First-principles data

DFT (PBEsol) predicts that an I-for-Se substitution in As$_{2}$Li$_{2}$Mg$_{3}$Se (No. 123) (1/4 substitution) has a density of states within about 0.4 eV of the Fermi level of 0.163 states/eV per atom.

DFT (PBE) gives a neutral N vacancy in ZrTiN2 (R-3m) (28-atom cell) a density of states within about 0.4 eV of the Fermi level of 0.412 states/eV per atom.

DFT (PBEsol) predicts that a sheet of GaScO$_{3}$ (gallium scandium oxide) (No. 156) (thickness 1 layer) (remark: doubtful) has an electron affinity of 4.88 eV.

DFT (r2SCAN) gives a sheet of S$_{6}$Se$_{4}$W$_{5}$ (No. 8) (N = 2 layers) (remark: doubtful) an ionization potential of 5.30 eV.

r²SCAN+SOC predicts that a neutral Te vacancy in Ga$_{2}$S$_{2}$Te (No. 109) (pure-element reservoirs, 40-atom supercell) (remark: doubtful: it includes the strain energy of another functional's geometry) has a formation energy of 2.43 eV.

LDA+U gives AlAsBiFeO$_{6}$ (No. 146) a largest spin moment on one atom of 4.259 μB.

HSEsol predicts that the (0 1 0) face of HfTiSe$_{4}$ (hafnium titanium selenide) (No. 7) (19.4 Å thin film) has a calculated smallest direct gap of 1.112 eV.

PET-OMAD-S (machine-learned potential) predicts that the Lu-Sc-Au-Sn compound Lu$_{3}$ScAu$_{4}$Sn$_{4}$ (No. 215) has a transverse speed of sound in a polycrystal of 1.920 km/s and an elastic Debye temperature of 223.8 K.

DFT (PBEsol) gives Tl3AsSe3 (R3m) a lattice constant a of 9.764 Å, a lattice constant c of 7.042 Å, a density of 7.925 g/cm³, a mean distance to the nearest neighbour of 2.716 Å and a mean distance from Se to its nearest neighbour of 2.416 Å. In the lab, it shows a = 9.8, c = 7.08 Å and a density of 7.7 g/cm³.

PET-MAD-S 1.6+D3(BJ) (machine-learned potential) predicts that Br$_{5}$ClCs$_{2}$Pb$_{2}$ (No. 139) has a shear modulus (Hill average) of 8.97 GPa, a Young's modulus (Hill average) of 23.64 GPa and a highest zone-centre vibration of the computed cell of 216.8 cm⁻¹.

PET-OMAD-S (machine-learned potential) gives the (001) surface of TaSi2 (I4/mmm) (16.3 Å film) a surface energy of 2.14 J/m².

r²SCAN+D3(BJ) predicts that an In-for-Ag substitution (next to 9 Ag and 3 Al) in Ag-Al compound Ag$_{4}$Al (No. 166) (25% In substitution) has a density of states within about 0.4 eV of the Fermi level of 0.283 states/eV per atom.

BLYP gives the (1 1 0) diamond-cubic germanium surface (No. 227) (H-capped slab of thickness 8.0 Å) an electron affinity of 3.36 eV.

BLYP predicts that the (0 0 1) face of osbornite (titanium nitride) (6.3 Å thin film) (remark: doubtful: it includes the strain energy of another functional's geometry) has a surface energy of 0.78 J/m².

DFT (PBEsol) gives the (1 1 0) B1 aluminum nitride surface (5.7 Å thin film) an electron affinity of 3.88 eV. Experiment gives AlN (wurtzite, P63mc) an electron affinity of 1.9 eV (298 K).

DFT-LDA gives the (1 0 0) face of CoMnAs$_{2}$ (cobalt manganese arsenide) (No. 31) (3.4 Å thin film) (remark: doubtful: it includes the strain energy of another functional's geometry) a surface energy of 1.22 J/m².

PET-MAD-S 1.6 (machine-learned potential) gives a N-for-C substitution (site 1 of 6) in C$_{6}$Si$_{5}$Sn (No. 156) (1/18 substitution) a substitution energy of -1.09 eV.

DFT (PBEsol) predicts that the Ti-W compound TiW$_{2}$ (No. 69) has a formation energy of -0.03 eV per atom.

DFT (PBEsol) gives a neutral Te interstitial in NaSbTe$_{2}$ (No. 166) (pure-element reservoirs, 28-atom supercell) a formation energy of 1.63 eV.

RPBE+D3 predicts that the (11$\bar{2}$0) CdMgSTe surface (No. 160) (4.3 Å thin film) (remark: doubtful: it includes the strain energy of another functional's geometry) has a surface energy of 0.35 J/m².

vdW-DF predicts that the (10$\bar{1}$0) face of lonsdaleite (carbon) (No. 194) (H-capped slab of thickness 4.4 Å) (remark: doubtful: it includes the strain energy of another functional's geometry) has a surface energy relative to the bulk and H2 molecules of -0.422 J/m².

DFT-LDA predicts that the (10-10) surface of CoCu (P-3m1) (4.3 Å film) has a density of states within about 0.2 eV of the Fermi level of 0.870 states/eV per atom, a spin polarisation near the Fermi level of -64.54 % and a largest spin moment on one atom of 1.696 μB.

PBE+D3(BJ) gives a sheet of SSe$_{3}$Sn$_{2}$ (No. 12) (thickness 1 layer) a calculated smallest direct gap of 0.859 eV.

hybrid DFT (HSE06) gives a P-for-Se substitution (site 4 of 4) in InGa$_{3}$Se$_{4}$ (indium gallium selenide) (No. 156) (1/16 substitution) (remark: doubtful) a net spin moment of the cell of 0.500 μB and a largest spin moment on one atom of 0.111 μB.

DFT (PBE) gives the (11-20) surface of MgBe3O4 (P3m1) (4.3 Å film) a mean distance to the nearest neighbour of 1.623 Å, a distance between the film's outermost nuclei of 3.313 Å and a shortest distance between two atoms of 1.533 Å.

optB88-vdW predicts that WMoTe$_{4}$ (tungsten molybdenum telluride) (No. 31) (remark: doubtful: it includes the strain energy of another functional's geometry) has a formation energy of -0.03 eV per atom.

DFT (PBE) gives the Au-Bi-Sn compound Au$_{2}$BiSn (No. 187) a volume of 25.3 Å³ per atom.

r²SCAN+D3(BJ) gives the (1 0 1) beta-As$_{2}$BaZn$_{2}$ surface (7.8 Å thin film) an electron affinity of 3.71 eV.

revPBE gives the (11-20) surface of ScAlN2 (P3m1) (5.0 Å film) a calculated smallest direct gap of 1.854 eV.

DFT (r2SCAN) gives a neutral N interstitial in BN$_{2}$Na$_{3}$ (No. 14) (24-atom simulation cell) a net spin moment of the cell of 1 μB and a largest spin moment on one atom of 0.366 μB.

SevenNet-0 (machine-learned potential) predicts that a Ge-for-N substitution in wurtzite indium nitride (No. 186) (1/18 substitution) has a substitution energy of 2.16 eV.

DFT (PBEsol) gives the (0 0 1) rutile molybdenum dioxide surface (No. 136) (6.7 Å thin film) a work function of 3.83 eV. In the lab, MoO2 (monoclinic distorted rutile, P21/c) shows a work function of 5.15 eV (VLEED).